DFT results

Crystal  Space group  System  Functional  Remark  Result  measured
AlB2-type MnB2  P6/mmm  at 600 K  DFT-r2SCAN  metallic, and in good metals electrons carry most of the heat; by PBEsol, their part is 27 W/(m K) at 300 K; the lattice part leaves out scattering by electrons, so may be too high  lattice thermal conductivity (a) 36 W/(m K); lattice thermal conductivity (b) 36 W/(m K); lattice thermal conductivity (c) 21 W/(m K)  -
NaSr4Sb3O12  P21/c, No. 14  calculated at 600 K  DFT-r2SCAN  -  lattice thermal conductivity 1.5 W/(m K); isotopically pure lattice thermal conductivity 1.5 W/(m K); lattice thermal conductivity in 100 nm grains 1.4 W/(m K); lattice thermal diffusivity 0.50 mm²/s; isochoric heat capacity 2.91 MJ/(m³ K); heat capacity weighted anharmonic linewidth percent of frequency 7.0  -
sigma-Ta2Al  P42/mnm, No. 136  calculated at 600 K  DFT-r2SCAN  metallic, and in good metals electrons carry most of the heat; the lattice part leaves out scattering by electrons, so may be too high  lattice thermal conductivity 9.9 W/(m K); isotopically pure lattice thermal conductivity 9.9 W/(m K); lattice thermal conductivity in 100 nm grains 6.2 W/(m K); lattice thermal diffusivity 4.1 mm²/s; isochoric heat capacity 2.39 MJ/(m³ K); heat capacity weighted anharmonic linewidth percent of frequency 0.84  -
rhombohedral perovskite LaCuO3  -  calculated at 300 K  DFT-r2SCAN  -  lattice thermal conductivity 3.3 W/(m K); isotopically pure lattice thermal conductivity 3.3 W/(m K); lattice thermal conductivity in 100 nm grains 3.0 W/(m K); lattice thermal diffusivity 1.1 mm²/s; isochoric heat capacity 2.97 MJ/(m³ K); heat capacity weighted anharmonic linewidth percent of frequency 3.2  -
Mn2O3F  Amm2, No. 38  calculated at 600 K  r²SCAN+U  -  lattice thermal conductivity 11 W/(m K); isotopically pure lattice thermal conductivity 11 W/(m K); lattice thermal conductivity in 100 nm grains 8.4 W/(m K); lattice thermal diffusivity 3.0 mm²/s; isochoric heat capacity 3.67 MJ/(m³ K); heat capacity weighted anharmonic linewidth percent of frequency 2.5  -
vanadium dioxide (VO2)  Pnma, No. 62  calculated at 300 K  r²SCAN+U  -  lattice thermal conductivity (a) 8.3 W/(m K); lattice thermal conductivity (b) 11 W/(m K); lattice thermal conductivity (c) 8.4 W/(m K)  VO2 (P21/c): thermal conductivity 3.5 W/(m K) (polycrystal, 99% dense, 295 K, laser flash)
Nb2Pd3Se8  Pbam, No. 55  calculated at 600 K  DFT-r2SCAN  -  lattice thermal conductivity 4.0 W/(m K); isotopically pure lattice thermal conductivity 4.0 W/(m K); lattice thermal conductivity in 100 nm grains 2.7 W/(m K); lattice thermal diffusivity 2.3 mm²/s; isochoric heat capacity 1.74 MJ/(m³ K); heat capacity weighted anharmonic linewidth percent of frequency 1.6  -
magnesium indium telluride (MgIn2Te4)  R-3m, No. 166  calculated at 300 K  r²SCAN+rVV10  -  lattice thermal conductivity (a) 4.7 W/(m K); lattice thermal conductivity (b) 4.7 W/(m K); lattice thermal conductivity (c) 1.0 W/(m K)  -
PdSiSeS2  C2/m, No. 12  calculated at 600 K  r²SCAN+rVV10  -  lattice thermal conductivity 5.9 W/(m K); isotopically pure lattice thermal conductivity 6.0 W/(m K); lattice thermal conductivity in 100 nm grains 4.4 W/(m K); lattice thermal diffusivity 3.2 mm²/s; isochoric heat capacity 1.83 MJ/(m³ K); heat capacity weighted anharmonic linewidth percent of frequency 1.8  -
La2CoPtO6  P21/c  at 600 K  r²SCAN+U  -  lattice thermal conductivity (a) 2.6 W/(m K); lattice thermal conductivity (b) 2.2 W/(m K); lattice thermal conductivity (c) 2.5 W/(m K)  -
AgZn3(CO3)4  C2  at 300 K  DFT-r2SCAN  -  lattice thermal conductivity 2.3 W/(m K); isotopically pure lattice thermal conductivity 2.3 W/(m K); lattice thermal conductivity in 100 nm grains 1.8 W/(m K); lattice thermal diffusivity 0.89 mm²/s; isochoric heat capacity 2.61 MJ/(m³ K); heat capacity weighted anharmonic linewidth percent of frequency 3.6  -
stannite copper magnesium tin selenide  -  calculated at 300 K  DFT-r2SCAN  -  lattice thermal conductivity 4.7 W/(m K); isotopically pure lattice thermal conductivity 4.8 W/(m K); lattice thermal conductivity in 100 nm grains 2.0 W/(m K); lattice thermal diffusivity 2.9 mm²/s; isochoric heat capacity 1.64 MJ/(m³ K); heat capacity weighted anharmonic linewidth percent of frequency 2.7  -
Sr2TmTaO6  P21/c  at 300 K  DFT-r2SCAN  -  lattice thermal conductivity (a) 3.4 W/(m K); lattice thermal conductivity (b) 3.4 W/(m K); lattice thermal conductivity (c) 3.5 W/(m K)  -
NaZnHP2O7  P-1, No. 2  calculated at 300 K  DFT-r2SCAN  -  lattice thermal conductivity (a) 1.6 W/(m K); lattice thermal conductivity (b) 1.9 W/(m K); lattice thermal conductivity (c) 1.4 W/(m K)  -
AlCr2VO6  R3  at 300 K  r²SCAN+U  -  lattice thermal conductivity (a) 25 W/(m K); lattice thermal conductivity (b) 25 W/(m K); lattice thermal conductivity (c) 28 W/(m K)  -
marokite-type manganese(II,III) oxide  -  calculated at 600 K  r²SCAN+U  -  lattice thermal conductivity 2.5 W/(m K); isotopically pure lattice thermal conductivity 2.5 W/(m K); lattice thermal conductivity in 100 nm grains 2.3 W/(m K); lattice thermal diffusivity 0.65 mm²/s; isochoric heat capacity 3.81 MJ/(m³ K); heat capacity weighted anharmonic linewidth percent of frequency 5.9  -
MgNiO2  R-3m  at 600 K  r²SCAN+U  -  lattice thermal conductivity 11 W/(m K); isotopically pure lattice thermal conductivity 12 W/(m K); lattice thermal conductivity in 100 nm grains 8.3 W/(m K); lattice thermal diffusivity 2.7 mm²/s; isochoric heat capacity 4.19 MJ/(m³ K); heat capacity weighted anharmonic linewidth percent of frequency 2.7  -
manganese silicon telluride (Mn3Si2Te6)  P-31c, No. 163  calculated at 300 K  r²SCAN+rVV10  -  lattice thermal conductivity (a) 1.5 W/(m K); lattice thermal conductivity (b) 1.5 W/(m K); lattice thermal conductivity (c) 1.1 W/(m K)  thermal conductivity 1.76 W/(m K) (in the basal plane, 300 K, PPMS four-probe thermal transport)
Zr2Pd2GaSb  I-42d, No. 122  calculated at 300 K  DFT-r2SCAN  -  lattice thermal conductivity (a) 12 W/(m K); lattice thermal conductivity (b) 12 W/(m K); lattice thermal conductivity (c) 11 W/(m K)  -
Na2BeB2O5  C2/c, No. 15  calculated at 600 K  DFT-r2SCAN  -  lattice thermal conductivity (a) 2.1 W/(m K); lattice thermal conductivity (b) 2.0 W/(m K); lattice thermal conductivity (c) 1.4 W/(m K)  -
GaS  P-6m2  at 300 K  r²SCAN+rVV10  -  lattice thermal conductivity 28 W/(m K); isotopically pure lattice thermal conductivity 30 W/(m K); lattice thermal conductivity in 100 nm grains 12 W/(m K); lattice thermal diffusivity 16 mm²/s; isochoric heat capacity 1.72 MJ/(m³ K); heat capacity weighted anharmonic linewidth percent of frequency 0.47  GaS (P63/mmc): thermal conductivity 10 W/(m K) (single crystal, in the basal plane, 295 K, steady-state heat flow)
AgCuIn2Sn2S8  Imm2, No. 44  calculated at 300 K  DFT-r2SCAN  -  lattice thermal conductivity 1.4 W/(m K); isotopically pure lattice thermal conductivity 1.4 W/(m K); lattice thermal conductivity in 100 nm grains 1.0 W/(m K); lattice thermal diffusivity 0.79 mm²/s; isochoric heat capacity 1.75 MJ/(m³ K); heat capacity weighted anharmonic linewidth percent of frequency 5.1  -
aluminum antimonate (AlSbO4)  Cmmm, No. 65  calculated at 600 K  DFT-r2SCAN  -  lattice thermal conductivity 19 W/(m K); isotopically pure lattice thermal conductivity 19 W/(m K); lattice thermal conductivity in 100 nm grains 13 W/(m K); lattice thermal diffusivity 5.1 mm²/s; isochoric heat capacity 3.64 MJ/(m³ K); heat capacity weighted anharmonic linewidth percent of frequency 1.9  -
K2MgZr2Se6  C2/m  at 300 K  r²SCAN+rVV10  -  lattice thermal conductivity 1.6 W/(m K); isotopically pure lattice thermal conductivity 1.6 W/(m K); lattice thermal conductivity in 100 nm grains 1.3 W/(m K); lattice thermal diffusivity 1.1 mm²/s; isochoric heat capacity 1.43 MJ/(m³ K); heat capacity weighted anharmonic linewidth percent of frequency 3.8  -